Calculated properties

Formula	Space group	Case	Method	Result	experiment
HfKLaO₆Ti	#216	-	HSE03	calculated lowest direct bandgap 3.579 eV	-
Hg₃Se₂Te	#44	-	SevenNet-l3i5 (machine-learned potential)	formation energy -0.2 eV/atom	-
MoCr₂Si₆ (molybdenum chromium silicide)	#21	(010) biaxial strain, ε∥ = +1%, ε⊥ = 0	MACE-MPA-0+D3(BJ) (machine-learned potential)	energy difference ΔE with respect to the unstrained lattice 4.677 meV per atom; avg. in-plane stress (+ = tension) 5.922 GPa	-
K₂AgBi intermetallic	#63	+1.5% uniaxial deformation along [100]	DFT-PBE	hole effective mass mh* harmonically averaged over directions 1.290 m₀; energy difference ΔE with respect to the unstrained lattice 0.725 meV per atom; uniaxial stress (tension positive) 0.426 GPa	-
ordered Si₀.₅Sn₀.₅	#156	(0001) in-plane biaxial strain of -1%	DFT-PBE	perpendicular strain ε⊥ along the (0001) normal 0.388 %	-
ordered Hf₀.₅Zr₀.₅O₂	#31	under an applied pressure of 2 GPa	DFT-PBE	V/N 13 Å³ per atom	-
K₂Ni₃O₁₂Se₄	#12	-	PBE+U	formation energy -1.5 eV/atom	-
K3Na3MnO4	P63mc	-	PBE+U	lattice parameter a 8.065 Å; c 6.578 Å	-
LaYGa₂O₆ (lanthanum yttrium gallium oxide)	#164	-	DFT-PBE	compression modulus 146 GPa	-
ilmenite-type zinc metasilicate	-	-	PET-OMat-S (machine-learned potential)	shear modulus (VRH average) 59.68 GPa; E_Hill 161.3 GPa; C11 399.7 GPa; C12 146.5 GPa; C13 79.81 GPa; C33 270.6 GPa	-
magnesium titanate (MgTiO₃)	#99	-	PBE+D3(BJ)	V/N 12 Å³ per atom	MgTiO3 (R-3): volume 10.26 Å³/atom (diffraction)
D03 AlCu₃	-	-	DFT-PBE	DOS near EF (about ±0.2 eV) 0.276 states/eV per atom; average Fermi velocity 11.66 10⁵ m/s; direction-averaged Drude plasma frequency 9.031 eV; product of resistivity and electron mean free path, averaged over directions 7.248 10⁻¹⁶ Ω m²	-